DFT results

- ordered Mg0.75Zn0.25O in Pmmm: LDA volume 9.3 Å³/atom
- δ-WN: PBEsol volume 10.1 Å³/atom [observed: volume = 10.23 Å³/atom (diffraction)]
- BaSrTi2O6 in P4/mmm: rigid-ion Morse (force field) volume 12.4 Å³/atom
- B1 Co1 in Pnma: SevenNet-0 (machine-learned potential) volume 7.7 Å³/atom [observed: volume = 7.86 Å³/atom (diffraction)]
- La2 S1 Se2 in P-6m2: PBE volume 35.1 Å³/atom
- alpha-quartz SiO2: SevenNet-0 (machine-learned potential) volume 13.4 Å³/atom [observed: volume = 12.58 Å³/atom (diffraction)]
- Al4PAs2Sb in Cm: SevenNet-0 (machine-learned potential) volume 24.1 Å³/atom
- Al1 Co1 Ni1 Ru1 in F-43m: PET-OMat-S (machine-learned potential) volume 12.3 Å³/atom
- Br4 Cl2 Rb2 Sn1 in I4/mmm: SevenNet-l3i5 (machine-learned potential) volume 35.2 Å³/atom
- spinel MgAl2S4: RPBE volume 19.8 Å³/atom [observed: MgAl2S4 (Pnma): volume = 19.10 Å³/atom (diffraction)]
- Au1 Pd2 Sn2 in P3m1: PBEsol volume 19.2 Å³/atom
- Cl6 Cs2 Pb1 Sn1 in P4/mmm: PBEsol volume 34.5 Å³/atom